Calculated properties

When Ag4CuPdIn2 (space group Pmm2) is calculated with WC (remark: doubtful: it includes the strain energy of another functional's geometry), the formation energy is -0.10 eV/atom.

When ordered Sn0.5Ge2Si0.5N4 (space group Pm) is calculated with MACE-MPA-0+D3(BJ) (machine-learned potential), the formation energy is -0.30 eV/atom.

When NbW3S2Se6 (space group P3m1) (ε_biax = +2.4% in the (0001) plane) is calculated with r²SCAN+D3(BJ), the density of states within about 0.4 eV of the Fermi level is 0.213 states/eV per atom, the energy relative to the unstrained cell is 17.54 meV/atom and the mean in-plane stress, positive in tension is 5.576 GPa.

We ran PBE+D3 on BiSbSe3 (space group R3m) and found that its lowest optical phonon at the zone centre (negative if imaginary) is 48.70 cm⁻¹.

We ran r2SCAN on anhydrite (anhydrous calcium sulfate) (space group Cmcm) (+1.6% strain applied along the [100] axis) (remark: doubtful) and found that its hole mass (harmonic mean over directions) is 4.043 m_e.

We ran PBE on Sb2PAs (space group R3m) and found that its volume is 28.7 Å³/atom.

We ran MACE-MPA-0+D3(BJ) (machine-learned potential) on ordered K0.5Na0.5HS (space group Pm) (remark: doubtful: it relaxed to a cell whose proportions differ from the given one's by over 8%) and found that its volume is 20.1 Å³/atom.

We ran PBEsol on Hf2SnO6 (space group C2) and found that its volume is 23.1 Å³/atom.

Experimentally, V (Im-3m) has a volume of 13.83 Å³/atom (diffraction). We ran r2SCAN on V (space group Im-3m) and found that its volume is 13.3 Å³/atom.

We ran PBEsol on BaLaPd4As4 (space group C2/m) and found that its mean distance from the Ba site to its 16 nearest neighbours is 3.389 Å.

When AgCu2Al3 (space group Fmm2) (ε_biax = +1.6% in the (001) plane) is calculated with PET-OMat-S (machine-learned potential), the energy relative to the unstrained cell is 3.098 meV/atom and the mean in-plane stress, positive in tension is 1.941 GPa.

When Pt3IrAl4 (space group R3) is calculated with r²SCAN+rVV10, the volume is 14.3 Å³/atom.